Computed values

Crystal, Symmetry, Case, Method, Remark, Result, lab value
TaNbPdNi, "P4mm, tetragonal", -, r2SCAN, -, volume 15.4 Å³ per atom, -
defect chalcopyrite manganese gallium selenide, -, -1.2% (001) biaxial strain, r2SCAN, -, volume 24.9 Å³ per atom, unstrained MnGa2Se4 (I-4): volume = 24.76 Å³/atom (diffraction)
KNaC₂N₂, "C2/c, monoclinic", -, PET-OMAD-S (machine-learned potential), doubtful: the cell and its end members may not have kept one structure, energy of mixing from NaCN and KCN in the Pmmn structure -3.172 meV/atom, -
AgIn₂AsS₂, "I4̄m2, tetragonal", -, HSE06, -, calculated smallest direct gap 0.802 eV, -
BeAl₂Te₃Se, "P1, triclinic", "ε_[100] = -1.5%, uniaxial", PBEsol, -, calculated band gap 1.53 eV, -
bismuth sulfochloride, "P3m1, trigonal", -, vdW-DF3-opt1, -, lowest optical phonon at the zone centre (negative if imaginary) 104.8 cm⁻¹, -
RbKO, F-43m, -, LAK, -, mean electron mass 0.38 electron masses, -
SrGaAlS₄, "P4/nbm, tetragonal", -, HSE06, -, energy of formation -1.44 eV per atom, -